PBE+U gives 2H-BaMnO3 [P63/mmc, #194] (remark: not the ground state) a max. atomic spin moment ms of 3.007 μ_B. Experimentally, it has an ordered moment of 1.31 μB (for Mn, 1.7 K, neutron powder diffraction).
r2SCAN+D3(BJ) predicts that the (010) surface of InSb [Pmmn] (9.1 Å film) has a work function φ of 4.6 eV. Measurements on InSb (F-43m) find a work function of 4.77 eV (300 K, photoelectric emission).
GGA-PBEsol predicts that Pt4AlTlP3I3 [P3m1] (remark: doubtful) has a length of lattice vector c of 5.529 Å.
GGA-PBE predicts that Ga_B in zinc blende BP (1 in 27) has a calculated widest gap in the density of states around EF of 1.130 eV and a calculated energy gap between occupied and unoccupied states of 1.130 eV. Experimentally, undoped BP (adamantine, F-43m) has a band gap of 2.0 eV (300 K).
r2SCAN meta-GGA predicts that Sn_Ru in rutile-type RuO2 (1 in 8) has an average DOS within approximately ±0.4 eV of the Fermi level of 0.573 states/eV per atom.
GGA-PBEsol gives neutral Li_As in LiMnAs [P4/nmm, #129] (24-atom cell) an average outward movement of the atoms coordinating the defect site of 0.041 Å and a displacement d_max of the most displaced host atom of 0.186 Å.
r2SCAN meta-GGA gives neutral Zr_Hf in Hf6ZrInN8 [I4/mmm, #139] (32-atom cell) an average DOS within approximately ±0.4 eV of the Fermi level of 0.291 states/eV per atom.
GGA-PBE predicts that neutral V_O (next to 3 Sc) in Sc2ZnO4 [R3m, #160] (28-atom cell) has an average outward movement of the atoms coordinating the defect site of -0.032 Å and a displacement d_max of the most displaced host atom of 0.067 Å.
revPBE gives a TiO2-II(1 0 0) slab (4.6 Å film) a valence band maximum below the vacuum level of 7.8 eV. Experimentally, TiO2 (anatase, I41/amd) has an ionisation energy of 7.3 eV (valence band maximum relative to vacuum).
DFT-LDA predicts that a pyrite PdSe2(1 0 0) slab (12.4 Å film) has a work function φ of 5.1 eV. When PdSe2 (puckered pentagonal layered, Pbca) is measured, the work function is 4.88 eV (film, 20 layers, Kelvin probe force microscopy).
GGA-PBE predicts that neutral O_i in NbWTe4 [P-6m2, #187] (24-atom cell) has an average DOS within approximately ±0.4 eV of the Fermi level of 0.219 states/eV per atom.
GGA-PBEsol gives a film with its surfaces parallel to the (0001) planes of Cu2Al3 (about 10 Å thick, with Ir for the outermost Al) a mean nearest-neighbour distance of 2.421 Å, an out-of-plane distance between the outermost atoms of 8.579 Å and a distance from a substituted site to the nearest host atom in the film of 2.423 Å.